First-principles data

Q: What does r2SCAN meta-GGA give for a neutral K vacancy defect (next to 4 Se and 2 Te) in K₃NbSe₂Te₂ [#42] (32-atom supercell)?
A: The mean outward displacement of first-shell atoms from the defect site is 0.089 Å and the maximum host-atom displacement is 0.212 Å.

Q: What does HSE06 hybrid DFT give for a Hg-on-Ga substitution in Cr₂GaC MAX phase (site fraction 1/8) (remark: doubtful: the cell isn't fully relaxed)?
A: The ΔE_sub is -7.77 eV.

Q: What does HSE06 hybrid DFT give for a neutral Zn vacancy defect in Ir₇Zn [#225] (32-atom simulation cell, Zn-rich chemical potentials) (remark: doubtful: it includes the strain energy of another functional's geometry)?
A: The formation enthalpy is 2.67 eV.

Q: What does PET-MAD-S 1.6 (machine-learned potential) give for the (001) surface of Ca₂Ag₃In₂ [#12] (13.1 Å slab)?
A: The surface formation energy is 0.85 J m-2.

Q: What does r2SCAN meta-GGA give for the (101) surface of CuAl₂Se₄ [#121] (4.8 Å slab)?
A: The average nearest-neighbor distance is 2.412 Å, the geometric slab thickness excluding atomic radii is 3.530 Å and the minimum interatomic distance is 2.391 Å.

Task: estimate the DFT (PBEsol) result for Pt₂AlIn₂ [#8].
Answer: volume 18.7 Å^3/atom

Q: What does r2SCAN meta-GGA give for MgLu₂TiO₆ [#14]?
A: The unit-cell edge length a is 5.207 Å, the length of lattice vector b is 5.537 Å and the lattice constant c is 9.168 Å.

Task: estimate the DFT (PBEsol) result for CaLa2Ag6 [P6/mmm].
Answer: softest optical mode frequency at q = 0 (negative if unstable) 63.58 cm^-1

Q: What does r2SCAN meta-GGA give for the (11-20) surface of HgAsP [R3m] (5.2 Å film)?
A: The ionisation energy is 5.15 eV.

Experiment gives ZrS2 (P-3m1) an ionisation energy of 6.9 eV (single crystal, (001) face, photoemission threshold).
Task: estimate the r2SCAN meta-GGA result for the (001) surface of ZrS₂ [#227] (12.9 Å slab).
Answer: ionisation energy 6.10 eV

Q: What does DFT (PBEsol) give for the (010) surface of Y₆BiSe₅ [#12] (6.1 Å slab)?
A: The surface formation energy is 1.01 J m-2.

Task: estimate the DFT (PBEsol) result for LaPdPb [#189].
Answer: computed VBM–CBM gap 0.00 eV

Q: What does HSE06 hybrid DFT give for a Mo-on-Cr substitution in Ta₃W₄Cr [#123] (site fraction 1/4)?
A: The DOS within ~0.4 eV of EF is 0.477 states/eV per atom.

Task: estimate the r2SCAN+SOC result for the (100) surface of YTi₂Al₄ [#139] (10.3 Å slab).
Answer: surface formation energy 1.81 J m-2

Task: estimate the HSE06 hybrid DFT result for RbNbCl6 [R-3].
Answer: heat of formation -1.58 eV per atom

Q: What does r2SCAN+SOC give for the (010) surface of Y₆C₂N [#12] (5.3 Å slab)?
A: The DOS within ~0.2 eV of EF is 0.981 states/eV per atom.

Task: estimate the r2SCAN meta-GGA result for a neutral Co vacancy defect (next to 8 Co and 4 Ni) in MnCo₅Ni₂ [#123] (32-atom supercell).
Answer: mean outward displacement of first-shell atoms from the defect site -0.040 Å and maximum host-atom displacement 0.059 Å

Task: estimate the DFT-LDA result for a Ge-on-P substitution (site 4 of 5) in In₅GaP₅As [#156] (site fraction 1/20) (remark: doubtful: the moment doesn't fit the electron count, so bands are partly filled on this k-mesh).
Answer: total spin magnetic moment of the cell 0.556 μB and largest local spin magnetic moment μ_spin 0.085 μB

Q: What does DFT (PBEsol) give for TbAl₂Si₂ [#164]?
A: The total magnetic moment per atom is 1.16 Bohr magnetons per atom.

Task: estimate the rev-vdW-DF2 result for Sn₆TeS₈ [#8].
Answer: volume 24.3 Å^3/atom

Q: What does rVV10 give for a sheet of ZnSbI [Cmcm] (2 layers)?
A: The E_vac − E_CBM is 4.60 eV.

Q: What does DFT (PBEsol) give for the (10-10) surface of Y6RuGa2 [P-62m] (13.4 Å film)?
A: The surface formation energy is 1.13 J m-2.

Task: estimate the DFT-LDA result for Sn₂SiGe [#186] (remark: doubtful: it includes the strain energy of another functional's geometry).
Answer: heat of formation 0.08 eV per atom

Task: estimate the r2SCAN+rVV10 result for a Ge-on-In substitution (6-fold site) in Ni₂AgIn [#164] (site fraction 1/9).
Answer: ΔE_sub -0.42 eV

Task: estimate the WC result for a Li-on-vanadium substitution in D022 VAl₃ (site fraction 1/9).
Answer: DOS within ~0.4 eV of EF 0.329 states/eV per atom

Task: estimate the r2SCAN meta-GGA result for a neutral Ge vacancy defect in Rb₂GeCl₄Br₂ [#139] (36-atom supercell, elemental reference states).
Answer: formation enthalpy 6.85 eV

Task: estimate the r2SCAN meta-GGA result for the (101) surface of ZrW₄Mo₅ [#123] (12.4 Å slab).
Answer: DOS within ~0.2 eV of EF 0.704 states/eV per atom

Q: What does DFT (PBEsol) give for Ag₃AsO₄ [#161]?
A: The elastic stiffness coefficient c44 is 15.42 GPa, the VRH Poisson's ratio is 0.422, the isotropic aggregate VP is 3.588 km s⁻¹, the speed of sound (shear waves, polycrystal) is 1.321 km s⁻¹ and the ΘD (elastic) is 184.3 K.

Task: estimate the DFT-LDA result for A15 Ta3Au [Pm-3n].
Answer: DOS within ~0.4 eV of EF 1.123 states/eV per atom

Task: estimate the PBEsol+DMFT result for a neutral S vacancy in Ti3CoS6 [R-3] (30-atom cell).
Answer: highest long-lived on-site d-electron moment in the paramagnetic (PM) phase 0.928 μB and largest instantaneous d-electron local moment 1.604 μB

Q: What does r2SCAN meta-GGA give for Ba₂LaAu [#99]?
A: The DOS within ~0.2 eV of EF is 1.299 states/eV per atom and the average band velocity magnitude at EF is 2.734 10⁵ m/s.

Task: estimate the HSE06 hybrid DFT result for the (001) surface of Cu₂HfS₂Se [#12] (19.9 Å slab).
Answer: E_vac − E_CBM 3.53 eV